Computed values

Ti-Nb-Al compound TiNbAl6 in Cmmm
functional: DFT-LDA
theoretical Eg: 0.00 eV

Ba4GaSn8TlZn6 in I-42m
functional: HSE06 hybrid DFT
V/N: 26.8 Å3/atom

A15 SnTa3
functional: r2SCAN-L
V/N: 18.7 Å3/atom
experiment: volume 18.36 Å³/atom (diffraction)

FLuS in R-3m
functional: DD-PBE0
theoretical Eg^dir: 4.792 eV

Co-Rh-Ag compound CoRh6Ag in P4/mmm
functional: HISS
remark: not the ground state
theoretical Eg: 0.00 eV

Y-Fe-Ni compound YFeNi4 in F-43m
functional: PBEsol+DMFT
maximum dynamically screened moment of a d shell in the paramagnetic state: 2.763 μB
largest unscreened (instantaneous) d-shell local moment: 2.870 μB

Sc-Ga compound Sc3Ga in P6_3/mmc
functional: r2SCAN meta-GGA
density of states N(E) averaged over approximately EF ± 0.2 eV: 1.602 states/eV per atom

C14H16N2Se6 in P-1, at p = 4 GPa
functional: HISS
remark: doubtful
orientationally averaged effective hole mass (harmonic average): 1.382 m_e

magnesium lanthanum nitride MgLa3N in Pmmm, ε_biax = -1% in the (010) plane
functional: r2SCAN+SOC
V/N: 27.8 Å3/atom

AsPSb2Ta4 in P-3m1
functional: HSE06 hybrid DFT
formation energy from the elements: -0.24 eV/atom

Mn-Fe-Pt compound MnFe4Pt3 in Pm, ε_biax = +1% in the (001) plane
functional: DFT (PBEsol)
density of states N(E) averaged over approximately EF ± 0.4 eV: 0.993 states/eV per atom
maximum atom-resolved spin moment: 2.885 μB
energy relative to the unstrained structure: 2.861 meV atom⁻¹
average in-plane normal stress (+ tensile, − compressive): 3.516 GPa

manganese nickel germanide MnNi4Ge6 in I-42m
functional: SevenNet-l3i5 (machine-learned potential)
elastic constant C44: 24.29 GPa
Poisson's ratio (Hill): 0.380
longitudinal wave speed cL in a polycrystal: 4.531 km/s
transverse elastic wave velocity in the polycrystal: 1.995 km/s
elastic Debye temperature θD: 270.1 K